First-principles data

* rhombohedral C1 N1 Ti2 [R3m]: GGA-PBEsol density 4.130 g/cm³, mean distance to the nearest neighbour 1.986 Å, lattice constant a 3.265 Å, lattice constant c 15.91 Å, mean distance from the Ti site to its 4 nearest neighbours 1.996 Å
* α-titanium [P63/mmc]: PET-MAD-S 1.6 (machine-learned potential) volume 17.4 Å³ per atom; vs measured: volume = 17.66 Å³/atom (diffraction)
* tetragonal Mg1 O3 Zn2 [I4/mmm]: r²SCAN+D3(BJ) calculated smallest direct gap 3.470 eV; vs measured: Mg1 O3 Zn2 (alloy, P63mc): band gap = 3.99 eV (film, optical transmission)
* zinc-blende ZnSe [F-43m], +2% biaxial strain in the (111) plane, other dimensions held: GW (G₀W₀@PBE) calculated band gap 2.11 eV; vs measured: unstrained ZnSe (cubic, F-43m): band gap = 2.67 eV (300 K)
* SrPb3Se4 [Pm-3m]: PET-OMAD-S (machine-learned potential) shear modulus (Hill average) 22.90 GPa, Young's modulus (Hill average) 59.11 GPa, highest zone-centre vibration of the computed cell 151.9 cm⁻¹, energy of mixing from SrSe and PbSe in the Fm-3m structure -8.001 meV/atom, Poisson's ratio (Hill average) 0.291, longitudinal speed of sound in a polycrystal 3.240 km/s
* trigonal Al1 N2 Sc1 [P3m1], biaxially strained by +2.4% in the (0001) plane: HSE calculated smallest direct gap 4.037 eV
* CaC2-type yttrium dicarbide, shear strain of +2.25% between the [001] and [100] directions: GGA-PBEsol lowest optical phonon at the zone centre (negative if imaginary) 340.0 cm⁻¹
* zincblende indium phosphide, (001)-plane biaxial strain: +1.5%, cell clamped out of plane: AM05 calculated smallest direct gap 0.434 eV; vs measured: unstrained InP (zincblende, F-43m): band gap = 1.42 eV
* tetragonal Al1 Ga1 Li2 Te4 [I-4]: optB88-vdW (remark: doubtful: it includes the strain energy of another functional's geometry) formation energy -0.78 eV per atom
* wurtzite BeO [P63mc], at 5 GPa: PBEsol on HSE06 bands + SOC electron mobility at 300 K (mean over directions) 425.0 cm²/(V s), electron mobility at 300 K (in the basal plane) 432.3 cm²/(V s), electron mobility at 300 K (along c) 410.5 cm²/(V s)
* tetragonal Ca1 Ir1 Si3 [I4mm], lattice parameters set to LaIrSi3 values: GGA-PBE density of states within about 0.2 eV of the Fermi level 0.380 states/eV per atom
* rhombohedral rubidium indium diselenide (RbInSe2) [R-3m]: GGA-PBEsol elastic Debye temperature 208.2 K
* B3 titanium carbide: vdW-DF-cx calculated band gap 0.38 eV
* B1 sodium iodide: GGA-PBEsol longitudinal speed of sound in a polycrystal 2.779 km/s, transverse speed of sound in a polycrystal 1.554 km/s, elastic Debye temperature 160.7 K; vs measured: longitudinal speed of sound = 2.731 km/s (NaCl structure, polycrystal, derived from elastic constants and density, VRH average), transverse speed of sound = 1.518 km/s (NaCl structure, polycrystal, derived from elastic constants and density, VRH average), Debye temperature = 165 K (calorimetric)
* cubic BAs [F-43m], +3% biaxial strain in the (001) plane: GFN1-xTB (tight binding) volume 13.6 Å³ per atom; vs measured: unstrained BAs (F-43m): volume = 13.63 Å³/atom (diffraction)
* SrZn2Sb2 [P-3m1]: GGA-PBE (remark: doubtful) density of states within about 0.2 eV of the Fermi level 0.040 states/eV per atom
* hexagonal C2 Re1 [P63/mmc]: PET-OMat-S (machine-learned potential) volume 9.5 Å³ per atom
* NiSn2 [P-3m1]: RPBE volume 21.5 Å³ per atom
* NiAs-type SnCu, uniaxial strain ∥ [0001]: +1%: GGA-PBEsol resistivity from phonons at 300 K (in the basal plane) 5.091 μΩ cm, resistivity from phonons at 300 K (along c) 6.822 μΩ cm, electron-phonon coupling constant λ 0.324, electrons' mean free path at 300 K 16.73 nm
* tetragonal silver gallium sulfide: HSE06@PBE calculated band gap 2.17 eV; vs measured: band gap = 2.75 eV (298 K)
* hexagonal N3 Ta1 W2 [P-62m]: GGA-PBEsol (remark: without LO-TO splitting) highest zone-center phonon 591 cm⁻¹
* Be2C [Fm-3m]: PET-OMAD-S (machine-learned potential) volume 6.7 Å³ per atom; vs measured: volume = 6.77 Å³/atom (diffraction)
* fluorite-type AuGa2: GGA-PBE density of states within about 0.2 eV of the Fermi level 0.327 states/eV per atom, mean Fermi velocity 11.16 10⁵ m/s, shear modulus (Hill average) 16.78 GPa, Young's modulus (Hill average) 46.67 GPa, elastic constant C11 85.27 GPa, elastic constant C12 64.07 GPa
* tetragonal Cu1 Ga2 Li1 Te4 [I-4]: PET-OMAD-S (machine-learned potential) volume 27.9 Å³ per atom
* L10 PdPt [P4/mmm]: PET-OMAD-S (machine-learned potential) shear modulus (Hill average) 55.88 GPa, Young's modulus (Hill average) 155.5 GPa, highest zone-centre vibration of the computed cell 223.5 cm⁻¹, energy of mixing from Pd and Pt in the Fm-3m structure -41.78 meV/atom, Poisson's ratio (Hill average) 0.391, longitudinal speed of sound in a polycrystal 4.284 km/s
* body-centered cubic lead: DFT-LDA (remark: doubtful) energy relative to the fcc structure 41.53 meV/atom
* white tin (tin), biaxially strained by +0.8% in the (001) plane: PBE+D3(BJ) resistivity times mean free path, ρλ (in the basal plane) 7.952 10⁻¹⁶ Ω m², resistivity times mean free path, ρλ (along c) 9.171 10⁻¹⁶ Ω m², mean in-plane stress, positive in tension 0.583 GPa
* wurtzite ZnS [P63mc], +2% biaxial strain in the (0001) plane: GGA-PBEsol transverse speed of sound in a polycrystal 2.856 km/s, elastic Debye temperature 351.4 K; vs measured: unstrained ZnS (sphalerite, F-43m): transverse speed of sound = 2.56 km/s (mean value for mineral), Debye temperature = 310 K
* rhombohedral C2 V1 Zr1 [R-3m]: r²SCAN formation energy -0.72 eV per atom
* tetragonal Cs1 I2 K1 [P4/mmm]: PET-OMAD-S (machine-learned potential) energy of mixing from KI and CsI in the Fm-3m structure 24.15 meV/atom
* tetragonal Bi1 In1 N3 Sc1 [I4mm], lattice parameters set to YScInN3 values: r²SCAN mean distance to the nearest neighbour 2.241 Å, mean distance from the Bi site to its 6 nearest neighbours 2.384 Å
* α-gallium fluoride: GGA-PBE volume 12.5 Å³ per atom; vs measured: volume = 11.77 Å³/atom (293 K, diffraction)